First-principles data

| Formula | Symmetry | System | expt. | Theory | Remark | Result |
|---|---|---|---|---|---|---|
| Co2B | No. 140 | - | saturation moment per atom = 0.507 μB (printed per 3d atom) | DFT (r2SCAN) | - | magnetization M 0.89 μ_B/atom |
| ZrCl3 | P63/mcm | - | - | BEEF-vdW | - | calculated E_gap 0.00 eV |
| InF3 | R-3c | on the r2SCAN structure | band gap = 8.2 eV | PBE0 | - | calculated smallest valence-to-conduction band separation at the same k-point 7.23 eV |
| Ca5(BO3)3F | No. 8 | structure relaxed at the r²SCAN level | - | DD-r²SCANH | - | calculated smallest valence-to-conduction band separation at the same k-point 8.07 eV |
| tetragonal WSi2 | No. 139 | - | bulk modulus = 222 GPa | rev-vdW-DF2 | - | bulk elastic modulus 220 GPa |
| kosmochlor (NaCrSi2O6) | - | - | - | optB88-vdW | in its own antiferromagnetic order | magnetization M 0.00 μ_B/atom |
| xenotime YPO4 | - | - | - | r²SCAN+D3 | - | NAC-corrected ω_max at Γ 1191 cm-1 |
| zabuyelite (Li2CO3) | - | - | volume = 9.74 Å³/atom (diffraction) | DFT (r2SCAN) | - | mean atomic volume 9.7 Å^3/atom |